formula & space group & case & expt. & method & remark & cell volume per atom [Å3/atom] \\
\hline
Na2O & Fm-3m & - & volume = 14.25 Å³/atom (diffraction) & PBE+D3 & - & 13.9 \\
BiFeO₃ (BFO) & R3c & - & volume = 12.47 Å³/atom (295 K, diffraction) & SevenNet-0 (machine-learned potential) & not the ground state & 12.9 \\
hafnium niobium oxide (HfNbO₄) & P2₁ & - & - & DFT-PBE & - & 11.3 \\
Mn2Co2SbAs & P-4m2 & 2 + 2 superlattice & - & PET-OMat-S (machine-learned potential) & - & 15.2 \\
intermetallic IrPd & Pmmn & periodic 2/2 multilayer & - & PET-OMAD-S (machine-learned potential) & - & 14.2 \\
HfZrSnSiO8 & Pmm2 & 2 + 2 superlattice & - & DFT-r2SCAN & - & 12.0 \\
intermetallic V₃Mn₃SnPb & P6̄m2 & periodic 1/1 multilayer & - & PET-OMat-S (machine-learned potential) & - & 14.8 \\
antiperovskite Y₃AlC & - & - & - & optB88-vdW & - & 23.2 \\
W2HfTiO8 & Pmma & 2 + 2 superlattice & - & DFT-PBE & - & 11.7 \\
SrSeS & Cmme & periodic 2/2 multilayer & - & MACE-MPA-0 (machine-learned potential) & - & 29.1 \\
intermetallic AgPtCuAl & P4/mmm & periodic 1/1 multilayer & - & EAM (force field) & - & 14.8 \\
cobalt nickel germanide (CoNiGe₄) & P4/mmm & - & - & PET-OMat-S (machine-learned potential) & - & 15.2 \\
rocksalt table salt & - & - & volume = 22.42 Å³/atom (295 K, diffraction) & DFT-PBEsol & - & 22.0 \\
cadmium mercury zinc telluride (CdHgZn₂Te₄) & P3m1 & periodic 2/2 multilayer & - & DFT-PBEsol & - & 31.1 \\
intermetallic AgPt & P4/mmm & periodic 1/1 multilayer & - & MS2 & - & 15.7 \\
SnPbSi₂Ge₄ & P3m1 & periodic 1/1 multilayer & - & PET-OMAD-S (machine-learned potential) & - & 25.5 \\